Calculated properties

At the HSE06 hybrid DFT level, hexagonal SrCu3Al2 (#191) shows a mean atomic volume of 18 A^3/atom.
At the GFN1-xTB (tight binding) level, cubic PtS (#225) shows a mean atomic volume of 17 A^3/atom. Experiment gives PtS (P42/mmc) a volume of 18.36 Å³/atom (diffraction).
According to r2SCAN meta-GGA, Sr4AgCu3 (Pmm2) has a mean atomic volume of 29 A^3/atom.
According to HSE12s, tetragonal Ca4Au3Sb (#139) has a mean atomic volume of 25 A^3/atom.
At the mBEEF level, VWGe (P4/nmm) shows a mean atomic volume of 15 A^3/atom.
According to r2SCAN meta-GGA, Cs2Li2ZrSe4 (C222) has a mean atomic volume of 32 A^3/atom.
At the SOGGA level, orthorhombic Cu2GeTe3 (#71) shows a mean atomic volume of 21 A^3/atom.
At the PET-OMAD-S (machine-learned potential) level, tetragonal CdHgSe2 (#123) shows a mean atomic volume of 23 A^3/atom.
At the DFT (PBEsol) level, tetragonal Li2CdGeTe4 (#121) shows a mean atomic volume of 30 A^3/atom.
At the DFT (PBEsol) level, orthorhombic ZnGeP2 (#25) shows a mean atomic volume of 20 A^3/atom. In the lab, ZnGeP2 (I-42d) shows a volume of 20.05 Å³/atom (diffraction).
At the SCAN+rVV10 level, tetragonal SiO2 (#141) (I41/amd starting geometry) shows a mean atomic volume of 20 A^3/atom. Experiment gives SiO2 (P3221) a volume of 12.56 Å³/atom (298 K, diffraction).
According to rVV10, monoclinic C3H9ClSn (#11) has a mean atomic volume of 11 A^3/atom.
According to DFT (PBEsol), tetragonal Sr2IrPt3In4 (#115) (P = 6 GPa) has a mean atomic volume of 21 A^3/atom.
At the MACE-MPA-0 (machine-learned potential) level, ZrPd5Ga (P4/mmm) shows a mean atomic volume of 17 A^3/atom.
At the PET-OMAD-S (machine-learned potential) level, Pb3CdSnTe5 (R3m) shows a mean atomic volume of 32 A^3/atom.
At the PET-OMat-S (machine-learned potential) level, tetragonal HfFeIr2Co2Ga2 (#115) (remark: doubtful: it relaxed to a cell whose proportions differ from the given one's by over 8%) shows a mean atomic volume of 14 A^3/atom.
At the SevenNet-l3i5 (machine-learned potential) level, GaSc3N4 (C2/m) shows a mean atomic volume of 11 A^3/atom.
According to DFT (PBEsol), tetragonal Ga3Sc2In2N7 (#139) has a mean atomic volume of 11 A^3/atom.
At the r2SCAN+D3(BJ) level, triclinic C8H26Al2N4 (#2) (P = 1.5 GPa) (remark: doubtful: the cell isn't fully relaxed) shows a mean atomic volume of 7 A^3/atom.
At the BEEF-vdW level, 1T-SiTe2 (P-3m1) (+3% uniaxial strain along [11-20]) shows a mean atomic volume of 30 A^3/atom.
According to MACE-MPA-0 (machine-learned potential), cubic Fe4Ir8In3Ga (#221) has a mean atomic volume of 15 A^3/atom.
According to HSE06+D3, orthorhombic C6H11NO2 (#33) (P = 8 GPa) has a mean atomic volume of 6 A^3/atom.
At the DFT (PBEsol) level, wurtz-stannite AgCd2GaS4 (-2.4% uniaxial deformation along [001]) shows a mean atomic volume of 23 A^3/atom. In the lab, unstrained AgCd2GaS4 (Pmn21) shows a volume of 23.30 Å³/atom (293 K, diffraction).
According to r2SCAN meta-GGA, monoclinic Ba2Si3O8 (#12) has a mean atomic volume of 14 A^3/atom. Experimentally, Ba2Si3O8 (P21) has a volume of 15.67 Å³/atom (diffraction).